DFT results

Q: What does DFT-HSE06 give for B2 cobalt monoaluminide (Pm-3m, No. 221) (remark: without LO-TO splitting)?
A: The highest phonon wavenumber at q = 0 (without LO–TO splitting) is 341 1/cm.

Task: estimate the DFT-HSE06 result for monoclinic BaPb2V6O18 (C2, No. 5).
Answer: calculated bandgap energy 4.07 eV

Q: What does DFT-r2SCAN give for orthorhombic yttrium vanadate (Cmcm, No. 63)?
A: The static dielectric constant ε_0 is 12.3.
When YVO4 (I41/amd) is measured, the static permittivity is 9.9 (polycrystal, microwave dielectric measurement).

Task: estimate the DFT-r2SCAN result for Fr2Au6SeS3 (Cm) (remark: doubtful).
Answer: electron effective mass m* 0.36 m_0